formula; symmetry; system; method; remark; result; experiment
TiNiAl2 intermetallic; #139; -; MEAM (force field); "doubtful: it relaxed to a cell whose proportions differ from the given one's by over 8%; without LO-TO splitting"; highest phonon wavenumber at q = 0 (without LO–TO splitting) 392 cm-1; -
SrGdMn2O5 (strontium gadolinium manganese oxide); #139; -; PBE+U; -; "unit-cell parameter a 5.585 angstrom; c-axis length 15.63 angstrom"; -
SnWO5 (tin tungsten oxide); #107; at p = 1.5 GPa; HSE06@PBE; -; calculated electronic band gap 3.93 eV; -
B2NP; P-3m1; -; LDA (VWN); -; "density of electronic states g(E) within roughly 0.2 eV on either side of the Fermi level 0.288 states/eV per atom; mean Fermi velocity ⟨v_F⟩ 9.628 10⁵ m/s"; -
Na2PtO6 (sodium platinum oxide); #148; -; PBE; -; calculated minimum direct band gap 1.296 eV; -
anti-ThCr2Si2-type Er2BiO2; -; -; PBEsol; -; "spin polarization P close to the Fermi level -95.15 %; maximum local spin moment 2.690 μB"; -
HfWO4 (hafnium tungsten oxide); #119; -; CHGNet 0.3.0 (machine-learned potential); doubtful: it relaxed to a cell whose proportions differ from the given one's by over 8%; lowest zone-centre optic mode frequency (negative when imaginary) 86.69 cm-1; -
MgMnV4O8 (magnesium manganese vanadium oxide); #44; -; r2SCAN; -; maximum local spin moment 4.420 μB; -
NaPSeTe; P3m1; -; PET-OMAD-S+D3(BJ) (machine-learned potential); without LO-TO splitting; highest phonon wavenumber at q = 0 (without LO–TO splitting) 368 cm-1; -
Fe2PtPd; I4/mmm; -; r2SCAN; -; "density of electronic states g(E) within roughly 0.2 eV on either side of the Fermi level 0.557 states/eV per atom; mean Fermi velocity ⟨v_F⟩ 5.062 10⁵ m/s; spin polarization P close to the Fermi level -59.90 %; maximum local spin moment 3.339 μB"; -
lanthanum aluminate; #140; -; SevenNet-0 (machine-learned potential); -; cell volume per atom 11.1 A^3/atom; LaAlO3 (Pm-3m): volume 11.08 Å³/atom (diffraction)
Zr2CN; #123; shear strain of +2.4% between the [110] and [001] directions; r2SCAN; -; "density of electronic states g(E) within roughly 0.4 eV on either side of the Fermi level 0.248 states/eV per atom; elastic strain energy 3.801 meV per atom; shearing stress 3.972 GPa"; -